| Crystal | Symmetry | Case | Functional | Theoretical band gap [eV] | experimental value |
|---|---|---|---|---|---|
| LiSbSe2 | Cm | - | r2SCAN | 0.22 | - |
| zinc-blende boron monoarsenide | - | - | PBE0@PBE | 2.49 | band gap 1.81 eV (cubic) |
| chalcopyrite AGS | - | - | HSE06@PBE | 2.13 | band gap 2.56 eV |
| 1T-tantalum disulphide | P3̄m1, #164 | two-dimensional crystal, 5-layer-thick film | PBE+D3(BJ) | 0.00 | - |
| ordered CdSe₀.₅Te₀.₅ | P3m1, #156 | (112̄0) surface, 4.5 Å slab | PBE | 2.14 | - |
| ZrGeSi₄N₈ | Pm, #6 | - | PBE0 | 4.70 | - |
| vanadium(II) selenide | P6₃/mmc, #194 | (101̄0) surface, 15.8 Å slab | PBE | 0.00 | - |
| příbramite (CuSbSe2) | Pnma | (010) surface, 10.1 Å film | HSE06 | 1.16 | bulk CuSbSe2 (Pnma): band gap 1.09 eV |
| ordered Ge₀.₅Si₀.₅O₂ | P2₁, #4 | - | PBE | 3.85 | - |
| ordered Hf₀.₅Ti₀.₅ | C2, #5 | (100) surface, 14.4 Å slab | PBEsol | 0.00 | - |
| orthorhombic caesium lead bromide | - | (010) surface, 4.5 Å slab | HSE06 | 4.74 | - |
| wurtzite zinc monoxide | P6₃mc, #186 | - | HSE06@PBE | 2.47 | band gap 3.37 eV (powder, 10 K, photoluminescence) |